Simulation summary

tetragonal TiAlP2 (space group P-4m2); BLYP; calculated band gap: 0.0 eV
rhombohedral CdZnSn2O6 (space group R3); DFT (PBEsol); calculated smallest direct gap: 1.122 eV
monoclinic SbGaSe2Te (space group C2/m), (100)-plane biaxial strain: +3%; PBE+D3(BJ); volume: 26 Å³/atom
MnZnSb2O7 (space group C2); DFT (PBE); lowest optical phonon at the zone centre (negative if imaginary): 31.60 cm⁻¹
hexagonal Ti3Ir3GeSi2 (space group P-62m), constrained to the Ti3Co3GeSi2 lattice; RPBE; density of states within about 0.2 eV of the Fermi level: 0.536 states/eV per atom
tetragonal MgCoNi2C (space group P4/mmm); DFT (PBEsol); volume: 11 Å³/atom
cubic KLaHfTiO6 (space group F-43m); PET-OMAD-S (machine-learned potential); volume: 13 Å³/atom
Cs2HF (space group R-3m); DFT-LDA (remark: doubtful; without LO-TO splitting); highest zone-center phonon: 637 cm-1
VS2, free-standing 2D crystal, uniaxial ε = +1.5% along the shortest lattice translation; DFT-LDA; magnetic moment: 0.1 μB/atom
CoAl (space group R-3m); DFT (PBE); lattice constant a: 2.710 Å; lattice constant c: 24.50 Å; density: 5.495 g/cm³; mean distance to the nearest neighbour: 2.471 Å; shortest distance from Al to its first shell of neighbours: 2.503 Å; longest distance from Al to its first shell of neighbours: 2.855 Å [experimental value: CoAl (B2, Pm-3m): density = 6.14 g/cm³ (from lattice parameters)]
rhombohedral Sn2Si3C4Ge (space group R3m), at a pressure of 1.5 GPa; revTPSS; density of states within about 0.2 eV of the Fermi level: 0.184 states/eV per atom
cubic FeCoNi2 (space group F-43m); SevenNet-0 (machine-learned potential); lowest optical phonon at the zone centre (negative if imaginary): 170.9 cm⁻¹
CaCu5-type LaCo5 (space group P6/mmm); DFT-LDA; density of states within about 0.2 eV of the Fermi level: 1.766 states/eV per atom; spin polarisation near the Fermi level: -77.06 %; largest spin moment on one atom: 1.515 μB [experimental value: ordered moment = 1.6 μB (for Co, 293 K, time-of-flight neutron powder diffraction)]
monoclinic PdPtGeSi (space group Pm), uniaxial strain ε = -2.4% along [001]; MACE-MPA-0 (machine-learned potential); volume: 16 Å³/atom
orthorhombic In5PS4Cl2 (space group Amm2); PET-MAD-S 1.6 (machine-learned potential) (remark: without LO-TO splitting); highest zone-center phonon: 520 cm-1
monoclinic TiSi2O6 (space group C2), (100)-plane biaxial strain: -0.5%; DFT (r2SCAN); hole mass (harmonic mean over directions): 2.748 m_e
BaHfSiCl (space group R3m); DFT (PBE); density: 5.845 g/cm³; mean distance to the nearest neighbour: 2.845 Å; lattice constant a: 4.079 Å; lattice constant c: 22.44 Å; mean distance from the Si site to its 3 nearest neighbours: 2.638 Å
CoAuSn8 (space group C222); MACE-MPA-0 (machine-learned potential); volume: 24 Å³/atom
La-123 (Ba2LaCu3O7), (001)-plane biaxial strain: +3%; DFT (r2SCAN); volume: 14 Å³/atom
trigonal ZrTaNb2N4 (space group P3m1); DFT (r2SCAN); density of states within about 0.2 eV of the Fermi level: 0.254 states/eV per atom
hexagonal BaPt5 (space group P6/mmm), (0001)-plane biaxial strain: -0.5%; DFT (r2SCAN); lattice constant a: 5.555 Å; lattice constant c: 4.331 Å; density: 15.96 g/cm³; mean distance to the nearest neighbour: 2.780 Å; shortest distance from Pt to its first shell of neighbours: 2.695 Å; longest distance from Pt to its first shell of neighbours: 2.778 Å [experimental value: unstrained BaPt5 (CaCu5 type, P6/mmm): density = 16.21 g/cm³ (X-ray density, X-ray powder diffraction); unstrained BaPt5 (P6/mmm): a = 5.51, c = 4.34 Å (quoted from Pearson's handbooks)]
orthorhombic TiMoN2 (space group Pmm2), (100)-plane biaxial strain: +1%; PET-OMat-S (machine-learned potential); energy relative to the unstrained cell: 4.249 meV/atom; mean in-plane stress, positive in tension: 6.590 GPa
monoclinic HfWN (space group Cm); PET-MAD-S 1.6 (machine-learned potential); shear modulus (Hill average): 118.0 GPa; Young's modulus (Hill average): 308.0 GPa
tetragonal Li2PdH4 (space group I4/mmm); DFT (PBE); hole mass (harmonic mean over directions): 1.230 m_e; shear modulus (Hill average): 12.28 GPa; Young's modulus (Hill average): 32.01 GPa; elastic constant C11: 77.86 GPa; elastic constant C12: 4.27 GPa
GaAlO3 (space group R3m); hybrid DFT (HSE06); calculated band gap: 4.8 eV [experimental value: GaAlO3 (alloy, R-3c): band gap = 6.45 eV (film, XPS energy-loss onset)]
trigonal Sn3S5Se (space group P3m1); GLLB-SC; electron effective mass: 0.40 m_e
cubic MgCdGa4O8 (space group F-43m); hybrid DFT (HSE06); calculated band gap: 4.0 eV
orthorhombic SnSi2 (space group Imma); PET-MAD-S 1.6 (machine-learned potential); shear modulus (Hill average): 37.70 GPa; Young's modulus (Hill average): 95.40 GPa
ZnO, uniaxial strain ε = -2% along [1-100]; PBE+U; calculated band gap: 1.5 eV [experimental value: unstrained ZnO (P63mc): band gap = 3.2 eV (300 K)]
HfZr3Si4 (space group Pmm2); DFT (PBE); formation energy: -0.5 eV/atom
h-BN, (0001)-plane biaxial strain: -1%; DFT-LDA; energy relative to the unstrained cell: 6.479 meV/atom; mean in-plane stress, positive in tension: -12.44 GPa
rhombohedral Li8ZrO6 (space group R-3); SCAN; hole mass (harmonic mean over directions): 1.376 m_e